{"compound": "Fe3Ni2", "space_group": "I4/mmm", "method": "PET-OMat-S (machine-learned potential)", "mean atomic volume [Å³ per atom]": 11.4}
{"compound": "CaZn", "space_group": "Pm-3m", "method": "SevenNet-l3i5 (machine-learned potential)", "mean atomic volume [Å³ per atom]": 25.1}
{"compound": "AuZn2Ge", "space_group": "P4/mmm", "method": "r²SCAN", "mean atomic volume [Å³ per atom]": 16.4}
{"compound": "KBaHgBi", "space_group": "F-43m", "method": "GGA-PBEsol", "mean atomic volume [Å³ per atom]": 35.3}
{"compound": "FeSnSi2", "space_group": "Cmcm, #63", "method": "GGA-PBEsol", "mean atomic volume [Å³ per atom]": 14.7}
{"compound": "KCoSe2", "space_group": "C2/c, #15", "method": "PET-OMat-S (machine-learned potential)", "remark": "not the ground state", "mean atomic volume [Å³ per atom]": 26.6}
{"compound": "SrRh2SiGe", "space_group": "Cm, #8", "method": "HSE", "mean atomic volume [Å³ per atom]": 18.4}
{"compound": "Ga5Al2As4Sb3", "space_group": "R3m, #160", "method": "PET-OMAD-S (machine-learned potential)", "mean atomic volume [Å³ per atom]": 25.3}
{"compound": "Ti4B2SnPb", "space_group": "P2/m, #10", "method": "MACE-MPA-0 (machine-learned potential)", "mean atomic volume [Å³ per atom]": 16.4}
{"compound": "rutile-type ruthenia", "system": "-1% (001) biaxial strain", "method": "optB88-vdW", "mean atomic volume [Å³ per atom]": 10.6, "experimental value": "unstrained RuO2 (P42/mnm): volume = 10.45 Å³/atom (diffraction)"}
{"compound": "Ti3Pd5", "space_group": "P4/mmm, #123", "method": "GGA-PBEsol", "mean atomic volume [Å³ per atom]": 15.0}
{"compound": "Mn3B4", "space_group": "Immm", "method": "SevenNet-l3i5 (machine-learned potential)", "mean atomic volume [Å³ per atom]": 8.0, "experimental value": "volume = 8.24 Å³/atom (diffraction)"}
{"compound": "Ca5Ir3S12", "space_group": "P-62m", "method": "r²SCAN", "mean atomic volume [Å³ per atom]": 20.3}
{"compound": "TiFe4Ir", "space_group": "F-43m", "system": "spins parallel", "method": "TM", "mean atomic volume [Å³ per atom]": 12.1}
{"compound": "TiVSi", "space_group": "P4/nmm, #129", "method": "MACE-MPA-0 (machine-learned potential)", "mean atomic volume [Å³ per atom]": 14.3}
{"compound": "Mg4PbP2Sb2", "space_group": "P4/mmm", "method": "PET-OMat-S (machine-learned potential)", "mean atomic volume [Å³ per atom]": 27.6}
{"compound": "In4MgS3", "space_group": "P2/c", "method": "PET-OMAD-S (machine-learned potential)", "mean atomic volume [Å³ per atom]": 23.3}
{"compound": "Mn2Pd3Ag4Au2", "space_group": "C2/m, #12", "system": "ferromagnetic", "method": "r²SCAN", "mean atomic volume [Å³ per atom]": 16.2}
{"compound": "Ge4S5Te3", "space_group": "P3m1, #156", "method": "r2SCAN+D3(BJ)", "mean atomic volume [Å³ per atom]": 22.4}
{"compound": "Ti2FeIr2PdZnGa", "space_group": "I212121", "system": "+1.2% uniaxial strain along [100]", "method": "r²SCAN", "mean atomic volume [Å³ per atom]": 13.9}
{"compound": "post-perovskite manganic oxide", "method": "PET-OMat-S (machine-learned potential)", "mean atomic volume [Å³ per atom]": 10.0, "experimental value": "Mn2O3 (Ia-3): volume = 10.43 Å³/atom (diffraction)"}
{"compound": "LiAg2SbSe4", "space_group": "I-4, #82", "method": "r²SCAN", "mean atomic volume [Å³ per atom]": 26.7}
{"compound": "Ca2RuAuO6", "space_group": "R3, #146", "method": "GGA-PBEsol", "mean atomic volume [Å³ per atom]": 12.3}
{"compound": "Heusler MnCo2Si", "space_group": "Fm-3m, #225", "system": "+2% (111) biaxial strain", "method": "PET-OMat-S (machine-learned potential)", "mean atomic volume [Å³ per atom]": 11.5, "experimental value": "unstrained MnCo2Si (Fm-3m): volume = 11.09 Å³/atom (diffraction)"}